TiMoC (space group P3m1, No. 156), -2.4% biaxial strain in the (10-10) plane by DFT (PBE) → volume 12 Å³ per atom
ZnCdHfGeO₆ (space group R3, No. 146), +1.5% biaxial strain in the (0001) plane by DFT (PBE) → strain normal to the (0001) plane -1.449 %
TaSi₅C₅Sn (space group P3, No. 143) by PET-OMat-S (machine-learned potential) (remark: without LO-TO splitting) → top optical phonon 758 cm⁻¹
K₂TaNbO₆ (space group P4/mmm, No. 123), +1.5% uniaxial strain along [100] by DFT-LDA → lattice constant c 7.889 Å, density 5.960 g/cm³, mean distance to the nearest neighbour 2.141 Å, shortest distance from O to its first shell of neighbours 1.972 Å, longest distance from O to its first shell of neighbours 2.006 Å, mean transverse strain -0.216 %
InBiS₂ (space group P-6m2, No. 187), at 1.5 GPa by PET-OMat-S (machine-learned potential) → volume 29 Å³ per atom
HfZrSe4, sheet by DFT (PBEsol) → electron affinity 5.2 eV
CuLaC₂O₆ (space group R-3, No. 148) by PBE+U+D3 (remark: doubtful) → mean electron mass 2.35 electron masses
BaCaTi₂O₆ (space group Pmm2, No. 25) by DFT (PBE) (remark: doubtful: it includes the strain energy of another functional's geometry) → energy of formation -3.1 eV per atom
PdPtGe₂ (space group P4mm, No. 99), started as P4mm by MACE-MPA-0 (machine-learned potential) → volume 16 Å³ per atom
ZnS (space group P3m1, No. 156), -1% biaxial strain in the (0001) plane by DFT (PBEsol) → mean electron mass 0.17 electron masses [expt.: unstrained ZnS (F-43m): electron mass 0.2 m_e (infrared cyclotron resonance in pulsed fields)]
NiAs-type CrSb (space group P63/mmc), -1% uniaxial strain along [11-20] by DFT (r2SCAN) → density of states within about 0.2 eV of the Fermi level 0.425 states/eV per atom, mean Fermi velocity 4.975 10⁵ m/s, spin polarisation near the Fermi level 72.12 %, largest spin moment on one atom 3.337 μB [expt.: unstrained CrSb (P63/mmc): ordered moment 2.84 μB (for Cr, 290 K)]
InGaAl₂P₄ (space group Pmm2, No. 25) by PET-OMAD-S (machine-learned potential) → volume 21 Å³ per atom
KLiTaNbO₆ (space group R3, No. 146) by DFT (PBEsol) (remark: doubtful) → hole mass (harmonic mean over directions) 2.159 m_e
Na₄MnCu₃F₁₂ (space group Im-3m, No. 229) by DFT (r2SCAN) → net moment 0.3 μB per atom
Co₅CuSn₂ (space group Pmm2, No. 25) by PET-OMat-S (machine-learned potential) (remark: without LO-TO splitting) → top optical phonon 245 cm⁻¹
InNiSb₂ (space group P-4m2, No. 115) by SevenNet-l3i5 (machine-learned potential) → lowest optical phonon at the zone centre (negative if imaginary) 30.13 cm⁻¹
MgZnAl₄O₈ (space group F-43m, No. 216) by PW91 → volume 10 Å³ per atom
VPbS₂ (space group P6₃/mmc, No. 194) by PET-OMAD-S (machine-learned potential) (remark: without LO-TO splitting) → top optical phonon 451 cm⁻¹
Hf₃ZrO₈ (space group P-4m2, No. 115), +2.4% biaxial strain in the (001) plane by PET-OMAD-S (machine-learned potential) → volume 11 Å³ per atom
Hf5Zr5Pt6 (space group Amm2), +1% biaxial strain in the (001) plane by DFT (r2SCAN) → lattice constant a 5.387 Å, lattice constant b 14.39 Å, lattice constant c 8.125 Å, density 13.28 g/cm³, mean distance to the nearest neighbour 2.770 Å, shortest distance from Zr to its first shell of neighbours 2.692 Å
Sc₅InN₆ (space group C2/m, No. 12) by DFT (PBE) → hole mass (harmonic mean over directions) 0.511 m_e
ZnSeO₃ (space group Pbca, No. 61), +2.25% uniaxial strain along [100] by DFT (PBEsol) → energy relative to the unstrained cell 1.225 meV/atom, uniaxial stress, positive in tension 1.481 GPa, hole mass (harmonic mean over directions) 3.056 m_e
Cu₂InAlSe₄ (space group I-4, No. 82), +3% uniaxial strain along [100], other dimensions held by PET-OMat-S (machine-learned potential) → energy relative to the unstrained cell 5.021 meV/atom, uniaxial stress, positive in tension 2.217 GPa
SiGe (space group R-3m), -1% biaxial strain in the (11-20) plane by MACE-MPA-0 (machine-learned potential) (remark: without LO-TO splitting) → top optical phonon 414 cm⁻¹ [expt.: Si0.5Ge0.5 (diamond-type random alloy, Fd-3m): highest zone-centre phonon 490 cm⁻¹ (film, 300 K, Raman scattering)]
TiHfO₄ (space group Cmmm, No. 65) by DFT (PBEsol) → volume 11 Å³ per atom
Ag (space group Fm-3m) by DFT (PBE) → density of states within about 0.2 eV of the Fermi level 0.275 states/eV per atom, mean Fermi velocity 13.92 10⁵ m/s, Drude plasma energy (mean over directions) 8.991 eV, resistivity times mean free path, ρλ (mean over directions) 8.670 10⁻¹⁶ Ω m² [expt.: plasma energy 9.02 eV (Drude fit to optical data)]
Co₂Ni (space group P4/nmm, No. 129) by optB86b-vdW → density of states within about 0.2 eV of the Fermi level 1.120 states/eV per atom, spin polarisation near the Fermi level -72.91 %, largest spin moment on one atom 1.646 μB
Sb₂ScAlO₆ (space group Pmm2, No. 25) by rev-vdW-DF2 → mean electron mass 0.32 electron masses
In₃GaSe₄, nanosheet, +1.2% uniaxial strain in its plane, at right angles to a shortest lattice vector by HSE06@PBE → calculated band gap 2.0 eV
Cd4SSe2Te (space group Pm), +1.5% uniaxial strain along [010] by DFT (PBE) → volume 30 Å³ per atom
LiSbZr₂O₆ (space group P4/mmm, No. 123) by DFT (PBE) → mean electron mass 0.45 electron masses
1T-PdTe₂ by CHGNet 0.3.0 (machine-learned potential) → volume 25 Å³ per atom [expt.: volume 23.90 Å³/atom (113 K, diffraction)]